Simulation summary

| compound | space group | case | functional | remark | result | observed |
|---|---|---|---|---|---|---|
| K2NiF4-type Sr2MnO4 | - | - | PET-OMat-S (machine-learned potential) | not the ground state | atomic volume 13.4 Å³ per atom | volume = 12.80 Å³/atom (diffraction) |
| NiAg | P4/mmm | - | LDA | doubtful | D(E) averaged from about 0.2 eV below to about 0.2 eV above EF 1.237 states/eV per atom; spin polarization near EF -43.50 % | - |
| SrScIr4 | F-43m | +3% biaxial strain in the (001) plane | SevenNet-l3i5 (machine-learned potential) | - | atomic volume 18.4 Å³ per atom | - |
| BaBeSe2 | P3m1 | - | PET-OMat-S+D3(BJ) (machine-learned potential) | - | stiffness matrix element C11 34.13 GPa; stiffness matrix element C12 25.85 GPa; stiffness matrix element C13 26.66 GPa; stiffness matrix element C33 114.3 GPa; stiffness matrix element C44 -114.6 GPa | - |
| ordered Hf0.5Ti0.5O2 | Pmc21 | under biaxial strain of +1.5% in the (100) plane | HSE06 | - | computed bandgap energy 4.31 eV | Hf0.5Ti0.5O2 (orthorhombic, Pbcn): optical gap = 3.42 eV (film, as deposited, indirect allowed transition, XPS Hf:Ti 0.48:0.52, optical absorption) |
| SrPt2 | Fd-3m | - | LDA | - | computed bandgap energy 0.00 eV | band gap = 0 eV (C15, a metal, no gap) |
| TiSnS3Se | P3m1 | - | vdW-DF-cx | doubtful: it includes the strain energy of another functional's geometry | formation energy per atom -0.90 eV/atom | - |
| HfV5N6 | P-6m2 | - | PBEsol | - | incompressibility 331 GPa | - |
| D023 zirconium trialuminide | I4/mmm | under biaxial strain of +1.5% in the (001) plane | PBE | - | atomic volume 17.9 Å³ per atom | unstrained ZrAl3 (I4/mmm): volume = 17.28 Å³/atom (diffraction) |
| Y2AlBN4 | Cm | pressure: 10 GPa | PBE0@PBE | - | computed bandgap energy 3.74 eV | - |
| NiAuIn | P63/mmc | - | r2SCAN | - | computed bandgap energy 0.00 eV | - |
| LaYRh6Sn4 | P6/mmm | - | r2SCAN | doubtful | D(E) averaged from about 0.4 eV below to about 0.4 eV above EF 0.336 states/eV per atom | - |